DFT results

When monoclinic NaAgFeBr₄ (space group P2/m) is calculated with PBEsol, the cell volume per atom is 26.5 A^3/atom.
We ran HSE06 on tetragonal AuPd (space group I4₁/amd) and found that its cell volume per atom is 16.2 A^3/atom.
When orthorhombic Mg₃HfZr₂Ir₃Al₃ (space group Imm2) is calculated with PBE0, the cell volume per atom is 16.4 A^3/atom.
When monoclinic Al₂SnGeSe₃S (space group Cm) is calculated with LDA, the cell volume per atom is 22.6 A^3/atom.
We ran r2SCAN on trigonal LaPbSbO₆ (space group P312) (at 15 GPa) and found that its cell volume per atom is 13.5 A^3/atom.
When monoclinic Lu₂ScCo₃C₆ (space group C2) is calculated with PBEsol, the cell volume per atom is 10.8 A^3/atom.
When tetragonal aluminum antimonide (space group P4₂/mnm) is calculated with PBEsol, the cell volume per atom is 30.9 A^3/atom. When AlSb (F-43m) is measured, the volume is 28.86 Å³/atom (diffraction).
We ran r2SCANh+SOC on monoclinic Y₄S₄TeSe (space group C2/m) and found that its cell volume per atom is 29.0 A^3/atom.
When monoclinic PbHg₅Se₂Te₄ (space group Cm) (at 2 GPa) is calculated with r2SCAN, the cell volume per atom is 33.2 A^3/atom.
When trigonal Pd₂Ga₃ (space group P3̄m1) is calculated with HSE03, the cell volume per atom is 16.3 A^3/atom.
When orthorhombic Al₄P₃Sb (space group Amm2) is calculated with LC-ωPBE, the cell volume per atom is 21.9 A^3/atom.
When monoclinic Ba₂Ag₅YSe₅S (space group Cm) is calculated with SevenNet-0 (machine-learned potential), the cell volume per atom is 26.0 A^3/atom.
When rhombohedral Ga₅Al₃Sb₈ (space group R3m) is calculated with r2SCAN, the cell volume per atom is 29.1 A^3/atom.
We ran PBEsol on zinc-blende cadmium sulphide (space group F4̄3m) (+2% biaxial strain in the (111) plane) and found that its cell volume per atom is 25.3 A^3/atom. As measured, unstrained CdS (F-43m) has a volume of 24.81 Å³/atom (diffraction).
When tetragonal BeCu₂ (space group I4/mmm) is calculated with HSE06, the cell volume per atom is 10.5 A^3/atom.
When Zr2GaS4 (space group P2/m) is calculated with MACE-MPA-0 (machine-learned potential), the cell volume per atom is 23.7 A^3/atom.
We ran SOGGA on SrMg2As2 (space group P-3m1) and found that its cell volume per atom is 24.4 A^3/atom.
We ran rVV10 on rhombohedral CrCuSi₂Te₆ (space group R3) and found that its cell volume per atom is 27.6 A^3/atom.
When tetragonal Li₂CdSnTe₄ (space group I4̄2m) is calculated with r2SCANh, the cell volume per atom is 32.8 A^3/atom.
We ran HSE06 on cubic PtCu₃ (space group Pm3̄m) and found that its cell volume per atom is 12.8 A^3/atom.
When cubic YZrF₆ (space group Fm3̄m) (+1.5% uniaxial strain along [110]) is calculated with vdW-DF-cx, the cell volume per atom is 19.5 A^3/atom.
We ran HISS on CsAuF5 (space group C2/m) and found that its cell volume per atom is 19.4 A^3/atom.
We ran HSE06 on tetragonal Ti₂Cu₅Pd (space group I4/mmm) (remark: doubtful) and found that its cell volume per atom is 13.9 A^3/atom.
We ran rev-vdW-DF2 on germanane (germanium monohydride) (space group P3̄m1) and found that its cell volume per atom is 17.7 A^3/atom.